Lattice constant c: calculated and measured

NiZnC4N4 (P42/mcm)
- expt.: 12.987 Å (single crystal, 300 K, single-crystal X-ray diffraction)
- calculated, HSE06: 12.94 Å

YMo6S8 (R-3)
- expt.: 11.25 Å (rhombohedral, hexagonal axes)
- calculated, LDA: 11.22 Å

CuCrO2 (R-3m)
- expt.: 17.1 Å (delafossite, hexagonal setting, quoted from earlier experiment)
- expt.: 17.103 Å (polycrystal, XRD)
- calculated, PBE0: 17.05 Å
- calculated, LDA: 17.31 Å
- calculated, PBE: 17.13 Å

FeSn (P6/mmm)
- expt.: 4.45 Å (β, CoSn type (B35))
- expt.: 4.449 Å (CoSn type (B35), X-ray diffraction)
- calculated, PBEsol: 4.372 Å

Li2AgGe (R-3m)
- expt.: 42.71 Å (150 K, diffraction)
- calculated, PBE: 43.09 Å

hedyphane (Ca2Pb3As3O12Cl)
- expt.: 7.185 Å (hedyphane)
- calculated, PBEsol: 7.062 Å

rhombohedral YOF
- expt.: 18.89 Å (rhombohedral, hexagonal axes, stoichiometric)
- expt.: 18.97 Å (hexagonal)
- expt.: 18.966 Å (β, rhombohedral)
- expt.: 18.886 Å (powder X-ray diffraction)
- calculated, rVV10: 19.05 Å
- calculated, PBEsol: 18.81 Å
- calculated, r²SCAN: 18.9 Å

SrAg2Si2 (I4/mmm)
- expt.: 10.48 Å (ThCr2Si2 type, X-ray diffraction)
- expt.: 10.464 Å (X-ray powder diffraction)
- calculated, LDA: 10.27 Å
- calculated, PBE: 10.52 Å
- calculated, PBEsol: 10.38 Å

KAgO (I4/mmm)
- expt.: 5.458 Å (diffraction)
- calculated, PBE: 5.554 Å
- calculated, PBEsol: 5.441 Å
- calculated, r²SCAN: 5.45 Å

BaLiP (P63/mmc)
- expt.: 8.605 Å (diffraction cell quoted from ICSD 416890)
- calculated, r²SCAN: 8.723 Å
- calculated, PBEsol: 8.538 Å
- calculated, HSE06: 8.685 Å

K2MnF6 (P63mc)
- expt.: 9.35 Å (hexagonal, X-ray diffraction)
- expt.: 9.33 Å (hexagonal, X-ray diffraction)
- expt.: 9.24 Å (powder, Debye-Scherrer X-ray diffraction)
- expt.: 9.3 Å (hexagonal, X-ray powder diffraction)
- calculated, PBE+U: 9.534 Å

Sc2CrIr5B2 (P4/mbm)
- expt.: 3.064 Å (Ti3Co5B2 type, 298 K)
- calculated, r²SCAN: 3.041 Å